DFT results

At the PET-OMAD-S+D3(BJ) (machine-learned potential) level, tetragonal BiOI [P4/nmm] (+1.6% biaxial strain in the (001) plane) shows an energy relative to the unstrained cell of 4.311 meV/atom and a mean in-plane stress, positive in tension of 1.908 GPa. At the HSE06 level, a freestanding sheet of Sb2SeTe2 shows an ionization energy of 5.30 eV. At the GW (G₀W₀@PBE) level, ScAl5N6 [R3] shows a calculated smallest direct gap of 5.211 eV. According to PBE+D3, Al4P2AsSb [Pmm2] has a hole mass (harmonic mean over directions) of 0.365 m_e. At the PBE+D3(BJ) level, Ga3AlN3As [P3m1] (remark: doubtful: it includes the strain energy of another functional's geometry) shows an energy of formation of -0.36 eV/atom. According to PBE, RuVO4 [P-421m] has a density of 5.848 g/cm³, a mean distance to the nearest neighbour of 1.919 Å, a lattice constant a of 4.662 Å, a lattice constant c of 5.644 Å and a mean distance from the Ru site to its 6 nearest neighbours of 2.004 Å. At the HSE06@PBE level, MgCd2SeTe2 [P3m1] (-1.6% uniaxial strain along [1-100]) shows a calculated band gap of 1.56 eV. According to PBE, Ga4Al4N7As [Pm] (+1.6% uniaxial strain along [100], other dimensions held) has a density of states within about 0.4 eV of the Fermi level of 0.054 states/eV per atom, an energy relative to the unstrained cell of 2.685 meV/atom and a uniaxial stress, positive in tension of 4.447 GPa. According to PBE+U, La3MnO6 [Cmc21] has a calculated gap between filled and empty bands at the mesh's k-points, which can be wider than the band gap (0 if under 0.1 eV) of 0.91 eV. At the MACE-MPA-0 (machine-learned potential) level, TaP2SbO10 [P4mm] shows an energy of formation of -1.65 eV/atom. According to r²SCAN, InSbNi2O6 [R3] has a lowest optical phonon at the zone centre (negative if imaginary) of 155.2 cm⁻¹. According to PBEsol, CsRbPtCl6 [F-43m] (at 8 GPa) has a calculated band gap of 1.29 eV. According to HSE06, Y2GaAlN4 [P3m1] (external pressure of 3 GPa) has a calculated band gap of 2.27 eV. According to PBE+D3(BJ), MoWS4 [P-6m2] (+1% isotropic strain within the (0001) plane) has a volume of 17.6 Å³/atom. According to GFN1-xTB (tight binding), SiSn [C2/m] has a volume of 26.9 Å³/atom. According to WC, YSc2N3 [P-3m1] has an energy of formation of -2.22 eV/atom. According to PET-OMAD-S (machine-learned potential), a freestanding sheet of Ga2SeTe2 has a mean in-plane Young's modulus of the sheet of 55.24 N/m. According to LAK, Sb (antimony) [Pm-3m] has a calculated band gap of 0.00 eV. As measured, Sb (amorphous) has a band gap of 0.1 eV. At the PBE+U level, Zn2Cr2MnO8 [P21/c] shows an energy of formation of -1.80 eV/atom. At the PBE level, tetragonal Ruddlesden-Popper Sr3Hf2O7 (+2.4% [110] uniaxial strain, lateral dimensions fixed) shows a mean electron mass of 0.53 m_e. According to HSE06@PBE, GeCN2O [P21] has a calculated smallest direct gap of 5.762 eV. At the r2SCAN+D3(BJ)-ATM level, ZrTi2VSi4 [Pmmm] (external pressure of 6 GPa) shows a calculated band gap of 0.00 eV. At the GFN1-xTB (tight binding) level, Co3NiSi8 [C2/m] shows a volume of 13.9 Å³/atom. According to rigid-ion Morse (force field), MgSiO3 (magnesium metasilicate) [R32] has a volume of 9.1 Å³/atom. When MgSiO3 (Pbca) is measured, the volume is 10.42 Å³/atom (diffraction). At the MACE-MPA-0 (machine-learned potential) level, KLaHfO4 [P4/nmm] shows an energy of formation of -3.26 eV/atom. According to r²SCAN, AlTaO4 (aluminium tantalate) [P1] has an energy of formation of -3.09 eV/atom. At the PBEsol level, α-cristobalite silicon dioxide shows a lowest optical phonon at the zone centre (negative if imaginary) of 45.15 cm⁻¹, a mean electronic relative permittivity of 2.254, a long-wavelength refractive index (mean over directions) of 1.501 and a birefringence (extraordinary less ordinary index) of -0.004. When it is measured, the electronic permittivity is 2.2 (along c), the refractive index is 1.484 (α-cristobalite, at 589.2 nm) and the size of the birefringence is 0.003 (β-cristobalite (low), at 589 nm). According to r2SCAN+D3(BJ), In3P2Sb [P3m1] (remark: doubtful) has an elastic constant C44 of 24.77 GPa, a Poisson's ratio (Hill average) of 0.305, a Vickers hardness (empirical estimate) of 3.797 GPa, a longitudinal speed of sound in a polycrystal of 4.170 km/s, a transverse speed of sound in a polycrystal of 2.207 km/s and an elastic Debye temperature of 241.0 K. According to PBE+U, BaPbTiO4 [I4mm] has a calculated band gap of 2.17 eV. According to PBE, Ti3NbSi2C2 [Pmmm] (at 16 GPa) has a calculated band gap of 0.00 eV. According to r²SCAN, Ga2AlAs3 [Imm2] (under biaxial strain of +1.5% in the (001) plane, other dimensions fixed) has a mean distance to the nearest neighbour of 2.478 Å, a shortest distance from Al to its first shell of neighbours of 2.477 Å and a longest distance from Al to its first shell of neighbours of 2.481 Å. According to PET-MAD-S 1.6 (machine-learned potential), ZrHfCN [R3m] has an energy of formation of -1.60 eV/atom.